Simulation summary

With r²SCAN, we obtain for cubic MgNbCu2 (No. 225) a formation energy per atom of 0.1 eV/atom.

With PET-OMat-S (machine-learned potential), we obtain for Gd2S3-type Y2O3 (-3% [010] uniaxial strain, lateral dimensions fixed) an E_strain of 12.52 meV per atom and a uniaxial stress σ (positive in tension) of -10.58 GPa.

With HSE12s, we obtain for orthorhombic K2SiAsP (No. 46) a computed VBM–CBM gap of 1.8 eV.

With BEEF-vdW, we obtain for orthorhombic Ni7Ge4 (No. 44) (remark: doubtful: it includes the strain energy of another functional's geometry) a formation energy per atom of -0.2 eV/atom.

With LDA, we obtain for CBr4N2S3 (Pna21) (at 1 GPa) (remark: doubtful) a hole eff. mass (directional harmonic avg.) of 2.552 m₀.

With r²SCAN, we obtain for tetragonal Sc2Cu2Ga (No. 127) an average volume per atom of 17 Å³/atom.

Calculations on cubic K2BiRuO6 (No. 225) with MACE-MPA-0 (machine-learned potential) (remark: without LO-TO splitting) yield a highest phonon wavenumber at q = 0 (without LO–TO splitting) of 618 cm-1.

With r²SCAN, we obtain for tetragonal NbCrF6 (No. 123) (fixed NbMoF6 cell) a net magnetization of 0.3 Bohr magnetons per atom.

With PBEsol, we obtain for BePbPSb (Cc) (on the lattice of BeSnPSb) a K0 of 68 GPa.

With HSE06, we obtain for trigonal LaLiCdAs2 (No. 156) ((0001)-plane biaxial strain: +0.75%) a strain perpendicular to the (0001) plane of -0.500 %.

With HSE06+D3, we obtain for C2I4O2Pt2 (C2/c) (at 2 GPa) an average volume per atom of 26 Å³/atom.

Calculations on TaW2 (Fd-3m) with MACE-MPA-0 (machine-learned potential) yield an average volume per atom of 17 Å³/atom.

With PBEsol, we obtain for cubic Zr3Pd (No. 223) a formation energy per atom of -0.3 eV/atom.

Calculations on tetragonal MnAu9Co2 (No. 123) with PET-OMat-S (machine-learned potential) yield a shear modulus (VRH average) of 20.02 GPa, an E_VRH of 57.06 GPa, a C11 of 142.3 GPa, a C12 of 117.6 GPa, a C13 of 120.5 GPa and a C33 of 142.6 GPa.

Calculations on cubic BiTe (No. 216) with r²SCAN yield a formation energy per atom of 0.2 eV/atom. When BiTe (P-3m1) is measured, the formation enthalpy is -34 kJ/mol, or -0.1762 eV/atom (298 K, EMF of concentration cells).

With PBEsol, we obtain for Ca2CoWO6 (P21/c) (spins ferromagnetic) an average volume per atom of 11 Å³/atom. Experiment gives Ca2CoWO6 (P21/c) a volume of 11.67 Å³/atom (diffraction).